Ru4WTi3 (R-3m), (11-20)-oriented surface, 10.8 Å film / DFT-r2SCAN / DOS near E_F (about ±0.2 eV): 0.566 states/eV per atom
In2Pd4La (I4/mmm), (101)-oriented surface, 4.4 Å film / DFT-PBEsol / electron work function: 4.44 eV
Pt2SnS2Se4 (P3m1) / HSE06+D3(BJ) / calculated energy of the lowest unoccupied state relative to the highest occupied state: 0.193 eV
SnGa5Sr3Ba2 (P-6m2) / DFT-HSE06 (remark: doubtful) / DOS near E_F (about ±0.4 eV): 0.235 states/eV per atom
ordered MoS1.25Se0.75 (P3m1), neutral selenium vacancy (site 3 of 3), 36-atom cell, from the pure elements / DFT (LDA) (remark: doubtful: it includes the strain energy of another functional's geometry) / formation enthalpy: 2.93 eV
Ti2TaSn (P4/mmm) / DFT (LDA) / DOS near E_F (about ±0.2 eV): 0.747 states/eV per atom / average electron speed at the Fermi level: 3.410 10⁵ m/s
Ga2RuCa (R-3m) / PET-MAD-S 1.6 (machine-learned potential) / arithmetic mean of the Voigt and Reuss shear moduli: 32.01 GPa / VRH-averaged elastic modulus E: 83.78 GPa / elastic stiffness c11: 171.3 GPa / elastic stiffness c12: 80.12 GPa / elastic stiffness c13: 29.98 GPa / elastic stiffness c33: 89.44 GPa
In3Ti4 (P6_3/m), (10-11)-oriented surface, 7.8 Å film / DFT-PBEsol / surface energy: 1.62 J/m^2
WIr2Co (Amm2), neutral W-on-Ir antisite (site 3 of 3), 32-atom cell / DFT-PBEsol (remark: doubtful) / net spin magnetic moment per cell: 2.634 Bohr magnetons
Ir3Cr (Pm-3m), vanadium substituting for chromium, 1 in 8 / DFT-HSE06 (remark: doubtful: it includes the strain energy of another functional's geometry) / substitutional energy: -1.35 eV
NaBC (P-6m2) / HSEsol / elastic stiffness c44: 50.43 GPa / Poisson's ratio (Voigt–Reuss–Hill average): 0.184 / longitudinal sound velocity v_l (polycrystalline): 10.58 km/s / transverse wave speed c_T in a polycrystalline solid: 6.581 km/s / Debye temperature derived from elastic moduli: 1026 K
Sn2LaMg (I-42m), zinc substituting for magnesium, 1 in 8 / DFT-r2SCAN / DOS near E_F (about ±0.4 eV): 0.283 states/eV per atom
ullmannite-type BiIrTe, (001)-oriented surface, 13.0 Å film / PET-MAD-S 1.6 (machine-learned potential) / surface energy: 0.98 J/m^2
In9Ir2Ba (P6/mmm), ruthenium substituting for iridium, 1 in 4 / PET-OMat-S (machine-learned potential) / substitutional energy: 0.28 eV
Nb3Te5 (P1), neutral tellurium vacancy (site 8 of 10), 32-atom cell / DFT-HSE06 / calculated energy of the lowest unoccupied state relative to the highest occupied state: 0.033 eV
Au5Hf (Cmmm), (010)-oriented surface, 6.0 Å film / MS-PBEl / electron work function: 4.89 eV
FrY2F7 (Cmmm), neutral Fr interstitial, 30-atom cell / DFT-PBEsol / net spin magnetic moment per cell: 0.926 Bohr magnetons / largest single-site spin moment (m_max): 0.082 Bohr magnetons
Sn2CuNi (P-3m1), lead substituting for tin, 1 in 18 / HISS / DOS near E_F (about ±0.4 eV): 0.291 states/eV per atom
Zn3CuAg2 (Cmmm), (010)-oriented surface, 6.3 Å film / HSE12 / calculated band gap: 0.00 eV
ordered In0.5Ga0.5N (P-4m2), arsenic substituting for nitrogen (next to 4 In), 1 in 16 / DFT-HSE06 / calculated largest energy gap near the Fermi level: 0.533 eV / calculated energy of the lowest unoccupied state relative to the highest occupied state: 0.533 eV; vs expt.: In0.5Ga0.5N (alloy, wurtzite, P63mc): band gap = 1.75 eV (film, 295 K, optical absorption)
Mo2Ti2C3 (R-3m), neutral carbon vacancy (next to 3 Mo and 3 Ti), 28-atom cell / HSEsol / DOS near E_F (about ±0.4 eV): 0.299 states/eV per atom
Bi2Pd4Sr, (001) film, about 11 Å thick (on the ordered crystal's own axes) / DFT-HSE06 / DOS near E_F (about ±0.2 eV): 0.430 states/eV per atom
Al6NbTi5 (Immm), (001)-oriented surface, 17.8 Å film / rev-vdW-DF2 / DOS near E_F (about ±0.2 eV): 0.816 states/eV per atom
CdPdGd (P-62m), yttrium substituting for gadolinium, 16.7% Y / DFT-PBEsol / DOS near E_F (about ±0.4 eV): 0.949 states/eV per atom / spin polarisation in the vicinity of the Fermi level: -26.62 % / net spin magnetic moment per cell: 35.99 Bohr magnetons / largest single-site spin moment (m_max): 7.031 Bohr magnetons
Pt2Co5Al7 (P2/m) / DFT-r2SCAN / mass density: 8.448 g/cm3 / mean nearest-neighbour (NN) spacing: 2.474 Å / cell parameter a: 6.491 Å / unit-cell edge length b: 2.925 Å / c lattice constant: 9.131 Å / conventional unit cell angle β: 97.85 °
Ag3CuGe4P4S4 (R3m) / PET-MAD-S 1.6 (machine-learned potential) / bulk modulus B: 68 GPa
Al4CuNiRu2 (Pmmm) / DFT-HSE06 / calculated band gap: 0.00 eV
In5AgTe8 (P-42m), iodine substituting for tellurium (next to 1 Ag and 2 In), 1 in 16 / AM05 (remark: doubtful: it includes the strain energy of another functional's geometry) / substitutional energy: 0.20 eV
MoTiW2S8 (Pmm2), arsenic substituting for sulfur (next to 2 Mo and 1 W), 1 in 32 / HSE06+D3(BJ) / DOS near E_F (about ±0.4 eV): 0.232 states/eV per atom
YMn6Sn6 (Y166) (P6/mmm) / DFT (LDA) / DOS near E_F (about ±0.4 eV): 0.834 states/eV per atom / spin polarisation in the vicinity of the Fermi level: -36.21 % / largest single-site spin moment (m_max): 3.456 Bohr magnetons; vs expt.: ordered moment = 2.26 μB (single crystal, for Mn, 3 K, saturation magnetization per Mn)
PbSr4S5 (I4/mmm), (100)-oriented surface, 6.3 Å film / DFT-PBEsol / CBM depth below vacuum: 3.64 eV
TaZr2C2N (P3m1), (11-20)-oriented surface, 9.7 Å film / DFT-PBEsol / calculated band gap: 0.00 eV